DFT results

| crystal | symmetry | case | observed | method | remark | result |
|---|---|---|---|---|---|---|
| Al5GaSb2As4 | P3m1 | - | - | PET-OMAD-S (machine-learned potential) | - | shear modulus (Hill average) 32.67 GPa; Young's modulus (Hill average) 82.92 GPa; elastic constant C11 106.8 GPa; elastic constant C12 37.34 GPa; elastic constant C13 32.22 GPa; elastic constant C33 121.6 GPa |
| TiTaAlC (titanium tantalum aluminum carbide) | P-3m1 | neutral Al-on-C antisite defect (next to 6 Ti), supercell size: 32 atoms | - | PBEsol | - | density of states within about 0.4 eV of the Fermi level 0.393 states/eV per atom |
| rhombohedral WS2 | - | sheet, 1-layer slab | - | PBE+D3(BJ) | - | electron effective mass 0.31 electron masses |
| InGaS2 (indium gallium sulfide) | R3m | sheet, 1-layer slab | - | r2SCAN+rVV10 | doubtful | ionization energy 6.5 eV |
| Cr5Te8 (chromium telluride) | C2/m | - | - | LDA | doubtful | density of states within about 0.4 eV of the Fermi level 0.487 states/eV per atom |
| Hf2NiCu intermetallic | Amm2 | (010) slab, 9.7-Å-thick slab | - | WC | doubtful: it includes the strain energy of another functional's geometry | surface energy 2.1 J/m² |
| NbWS4 (niobium tungsten sulfide) | Pmma | - | - | r2SCAN+D3(BJ) | - | volume 19 Å³ per atom |
| Pt2Mo-type VNi2 | Immm | (010) slab, 5.3-Å-thick slab | - | MEAM (force field) | - | surface energy 2.5 J/m² |
| NiAs-type PtSn | P63/mmc | - | a = 4.111, c = 5.446 Å (niggliite), density = 13.18 g/cm³ (niggliite, nickeline group) | PBEsol | - | lattice constant a 4.125 Å; lattice constant c 5.441 Å; density 13.00 g/cm³; mean distance to the nearest neighbour 2.731 Å; shortest distance between two atoms 2.720 Å |
| Mg2AsI | P3m1 | Au substituting for Mg (3-fold site), under -0.75% of biaxial strain in the (0001) plane (on the ordered crystal's own axes), 1 in 18 | - | PBEsol | - | lattice constant a 4.390 Å; lattice constant c 7.407 Å; mean distance from the doped site to its 3 nearest neighbours 2.523 Å; change in volume per atom -0.073 % |
| AlN | - | (110) film, about 11 Å thick, with B for the outermost Al | - | PBEsol | - | ionization energy 6.5 eV |
| 1T-VTe2 | P-3m1 | - | VTe2 (C2/m): volume = 24.47 Å³/atom (diffraction) | PBE+D3(BJ) | - | volume 23 Å³ per atom |
| ScB2N3 | C2/m | - | - | r²SCAN | doubtful: the gap is so narrow that the bands may be crossed or inverted | calculated smallest direct gap 0.036 eV |
| WHfO4 (tungsten hafnium oxide) | Pmmm | Nb on the Hf site (site 2 of 2), 1 out of 6 | - | PBEsol | doubtful: the cells may differ in a second way, such as a distortion that only some of them made, so their differences needn't come from the stated change | substitution energy 2.2 eV |
| zinc blende AlAs | F-43m | Si on the Al site, 1 out of 27 | - | PBE | - | lattice constant a 5.729 Å; mean distance from the doped site to its 4 nearest neighbours 2.439 Å; change in volume per atom -0.393 % |
| Hf2ZrSe3Te3 | - | As on the Te site (site 1 of 3) in a sheet, x_As = 16.7% | - | PBE | - | density of states within about 0.4 eV of the Fermi level 0.203 states/eV per atom |